Simulation summary

## Al4TeSe2S [P3], +2% biaxial strain in the (0001) plane
PBE+D3(BJ) results
lattice parameter along the a axis: 6.647 Å
unit-cell parameter c: 16.28 Å
crystal density: 3.403 g/cm^3
avg. NN distance r$_{NN}$: 2.451 Å
d$_{min}$(S–first shell): 2.312 Å
distance from S to its farthest first-shell neighbor: 2.358 Å

## calcite-type gallium borate, under biaxial strain of +1% in the (0001) plane
GGA-PBEsol results
lattice parameter along the a axis: 4.636 Å
unit-cell parameter c: 14.06 Å
crystal density: 4.892 g/cm^3
avg. NN distance r$_{NN}$: 1.511 Å
d$_{min}$(O–first shell): 1.387 Å
distance from O to its farthest first-shell neighbor: 1.387 Å
experiment: unstrained GaBO3 (R-3c): a = 4.571, c = 14.192 Å (single crystal, 293 K, single-crystal X-ray diffraction)

## Mo$_{2}$TiHfC$_{4}$ [#12], -1% uniaxial deformation along [010]
r²SCAN results
lattice parameter along the a axis: 10.41 Å
b lattice parameter: 3.063 Å
unit-cell parameter c: 5.449 Å
crystal density: 9.034 g/cm^3
avg. NN distance r$_{NN}$: 2.151 Å
d$_{min}$(C–first shell): 2.116 Å

## Ga$_{2}$InSc$_{3}$N$_{6}$ [#156]
r²SCAN results
lattice parameter along the a axis: 3.153 Å
unit-cell parameter c: 15.21 Å
crystal density: 6.001 g/cm^3
avg. NN distance r$_{NN}$: 2.201 Å
d$_{min}$(Sc–first shell): 2.221 Å
distance from Sc to its farthest first-shell neighbor: 2.243 Å

## ScGaInN$_{3}$ [#107]
GGA-PBE results
lattice parameter along the a axis: 3.107 Å
unit-cell parameter c: 15.00 Å
crystal density: 6.227 g/cm^3
avg. NN distance r$_{NN}$: 2.121 Å

## Ge2SeTe [Cm], +1.5% uniaxial strain along [010]
r²SCAN results
lattice parameter along the a axis: 13.52 Å
b lattice parameter: 4.121 Å
unit-cell parameter c: 11.97 Å
crystal density: 5.594 g/cm^3
avg. NN distance r$_{NN}$: 2.664 Å
d$_{min}$(Te–first shell): 2.781 Å

## ZnCdPb$_{6}$Se$_{8}$ [#10], under biaxial strain of -1.5% in the (001) plane
GGA-PBE results
lattice parameter along the a axis: 7.226 Å
b lattice parameter: 4.284 Å
unit-cell parameter c: 14.41 Å
crystal density: 7.767 g/cm^3
avg. NN distance r$_{NN}$: 2.889 Å
d$_{min}$(Zn–first shell): 2.562 Å

## yttrium oxyselenide (Y$_{2}$O$_{2}$Se) [#139]
GGA-PBEsol results
lattice parameter along the a axis: 3.782 Å
unit-cell parameter c: 11.94 Å
crystal density: 5.616 g/cm^3
avg. NN distance r$_{NN}$: 2.410 Å

## HfZr2TiSi4 [Pm], -2% biaxial strain in the (001) plane
r²SCAN results
lattice parameter along the a axis: 6.724 Å
b lattice parameter: 3.672 Å
unit-cell parameter c: 10.55 Å
crystal density: 6.644 g/cm^3
avg. NN distance r$_{NN}$: 2.527 Å
d$_{min}$(Zr–first shell): 2.648 Å

## La2FeAlO6 [Fm-3m], at 2.5 GPa
r²SCAN results
lattice parameter along the a axis: 7.675 Å
crystal density: 6.708 g/cm^3
avg. NN distance r$_{NN}$: 2.048 Å
d$_{min}$(O–first shell): 1.868 Å
distance from O to its farthest first-shell neighbor: 1.969 Å
change in cell volume: -1.207 %

## Sb2Te3, sheet
GGA-PBEsol results
lattice parameter along the a axis: 4.222 Å
b lattice parameter: 10.43 Å
avg. NN distance r$_{NN}$: 2.903 Å
geometric thickness (center to center of the outermost atoms): 6.483 Å

## Bi$_{2}$SbTe$_{3}$ [#156]
PBE+D3(BJ) results
lattice parameter along the a axis: 4.379 Å
unit-cell parameter c: 23.66 Å
crystal density: 7.796 g/cm^3
avg. NN distance r$_{NN}$: 3.075 Å
d$_{min}$(Bi–first shell): 3.057 Å
distance from Bi to its farthest first-shell neighbor: 3.469 Å

## Na₃ScI₆ [Fm3̄m]
GGA-PBE results
lattice parameter along the a axis: 11.94 Å
crystal density: 3.420 g/cm^3
avg. NN distance r$_{NN}$: 3.166 Å
d$_{min}$(Na–first shell): 3.092 Å
distance from Na to its farthest first-shell neighbor: 4.221 Å

## Ti$_{3}$Hf$_{4}$N$_{7}$ [#166], +1.5% uniaxial deformation along [0001]
r²SCAN results
lattice parameter along the a axis: 3.116 Å
unit-cell parameter c: 53.97 Å
crystal density: 10.49 g/cm^3
avg. NN distance r$_{NN}$: 2.198 Å
d$_{min}$(Hf–first shell): 2.221 Å
distance from Hf to its farthest first-shell neighbor: 2.259 Å

## Cr2PAs [P-6m2]
GGA-PBE results
lattice parameter along the a axis: 3.520 Å
unit-cell parameter c: 5.563 Å
crystal density: 5.837 g/cm^3
avg. NN distance r$_{NN}$: 2.444 Å

## ordered Si$_{0.5}$Sn$_{0.5}$ [#15], under biaxial strain of +1% in the (001) plane
GGA-PBE results
lattice parameter along the a axis: 8.666 Å
b lattice parameter: 8.662 Å
unit-cell parameter c: 7.274 Å
crystal density: 4.394 g/cm^3
avg. NN distance r$_{NN}$: 2.514 Å
d$_{min}$(Si–first shell): 2.392 Å